Crystal; Symmetry; Case; Functional; Remark; Result; lab value
defect chalcopyrite zinc aluminum telluride; -; -; SCAN; doubtful: it includes the strain energy of another functional's geometry; total energy with respect to the P-42m structure -8.18 meV atom⁻¹; -
ZrGeTe; #129; -; MACE-MPA-0 (machine-learned potential); -; minimum optical phonon frequency ω_min at the Γ point (imaginary modes negative) 87.60 cm⁻¹; -
Na2CdF6; Fm-3m; -; PBEsol; doubtful: a missing or small moment may come from starting with too little spin, or none; electronic density of states near the Fermi level (within about 0.2 eV) 0.772 states/eV per atom; -
Cd3Mg2S3Se2; #160; +1.5% biaxial strain in the (0001) plane; HSE03; -; calculated direct gap E_g,dir 1.775 eV; -
AgPd3; #25; -; r2SCAN; -; "electronic density of states near the Fermi level (within about 0.2 eV) 1.292 states/eV per atom; ⟨v_F⟩ 2.656 10⁵ m/s"; -
gallium nitride; #160; -0.8% biaxial strain in the (0001) plane; DD-PBE0; -; calculated direct gap E_g,dir 3.300 eV; unstrained GaN (wurtzite, P63mc): band gap 3.51 eV (2 K)
IrLu; #194; -2.4% uniaxial strain along [0001]; HSE06; -; "electronic density of states near the Fermi level (within about 0.2 eV) 0.684 states/eV per atom; ⟨v_F⟩ 3.468 10⁵ m/s; uniaxial stress σ (positive in tension) -1.807 GPa"; -
Al5PAs3Sb; Imm2; -; PBEsol; -; calculated electronic band gap 1.00 eV; -
Hg7S6Se; #160; -; PET-OMAD-S+D3(BJ) (machine-learned potential); -; "elastic constant C44 10.35 GPa; ν_H 0.408; longitudinal sound velocity v_l (polycrystalline) 3.139 km s⁻¹; v_t (polycrystal) 1.235 km s⁻¹; Debye temperature from elastic constants 142.5 K"; -
AcKSeTe; #160; -; HSE03; -; calculated electronic band gap 2.55 eV; -
Cu2RhTi; #139; -; MACE-MPA-0 (machine-learned potential); -; E_f -0.38 eV per atom; -
Au2Ca4SbP; #10; -; PBEsol; -; E_f -0.91 eV per atom; -
BaSBr; #71; -; optPBE-vdW; -; E_f -2.11 eV per atom; -
ZnBeSeTe; #25; -; GLLB-SC; -; calculated electronic band gap 2.31 eV; -
ordered VTe1.75Se0.25; #156; -; r2SCAN+D3(BJ); doubtful: the cell and its end members may not have kept one structure; formation energy referenced to the P-3m1 phases of VTe2 and VSe2 -20.17 meV atom⁻¹; -
ordered Si0.5Ge0.25Sn0.25; #156; at 1 GPa; r2SCAN; -; average volume per atom 23.7 A^3/atom; -
ordered Mg0.125Cd0.875S; #156; -; GW (G₀W₀@r2SCAN); -; calculated electronic band gap 2.54 eV; -
Al3Nb4; #191; -; HSE06; without LO-TO splitting; highest optical phonon frequency at Γ 497 cm⁻¹; -
MoTiGe2Si2; #5; -; HSE06; -; E_f -0.37 eV per atom; -
Pd8Zr; #139; -; PBEsol; -; "electronic density of states near the Fermi level (within about 0.4 eV) 0.893 states/eV per atom; shear modulus (VRH average) 67.89 GPa; polycrystalline Young's modulus (Hill) 182.8 GPa; elastic constant C11 313.2 GPa; elastic constant C12 110.8 GPa; elastic constant C13 171.4 GPa"; -
SnGe4Se6; C2/m; -; GAM; -; average volume per atom 30.0 A^3/atom; -
Pd3Ir3Ge2Si; #174; -; PBEsol+DMFT; -; "largest lasting magnetic moment of any d shell in the paramagnetic regime 0.025 μB; highest instantaneous on-site magnetic moment of the d electrons 0.754 μB; m*/m_band 1.018"; -
magnesium sesquicarbide; #58; -; PBEsol; -; average volume per atom 12.5 A^3/atom; -
TaRhPtPd; I-4m2; -; r2SCAN+SOC; -; average volume per atom 15.1 A^3/atom; -
In2CaB2O7; #155; at 2 GPa; EV93; -; calculated direct gap E_g,dir 3.075 eV; -
Ni3Sr2; #71; -; r2SCAN; -; average volume per atom 20.3 A^3/atom; -
ordered Mg0.5Cd0.5Se; #122; -; r2SCAN; -; average volume per atom 27.5 A^3/atom; -
Zn3Mg2Se4Te; #44; at 6 GPa; r2SCAN; -; static dielectric constant κ 7.8; -
Bi2CsF7; #65; at 2.5 GPa; r2SCAN; without LO-TO splitting; highest optical phonon frequency at Γ 477 cm⁻¹; -
Sn4V4Zr3Hf; #38; -; AM05; -; electronic density of states near the Fermi level (within about 0.4 eV) 0.748 states/eV per atom; -
GaAsSSe3; #1; on the lattice of InAsSSe3; TM; doubtful: the cell isn't fully relaxed; calculated direct gap E_g,dir 1.458 eV; -
CaPdRhGe2; I-4m2; -; r2SCAN; -; "ab-plane electron-phonon resistivity at 300 K 26.67 μΩ cm; phonon resistivity ρ_ph parallel to c at T = 300 K 22.24 μΩ cm; dimensionless electron–phonon coupling λ_el-ph 0.376; conduction-electron mean free path at 300 K 6.343 nm"; -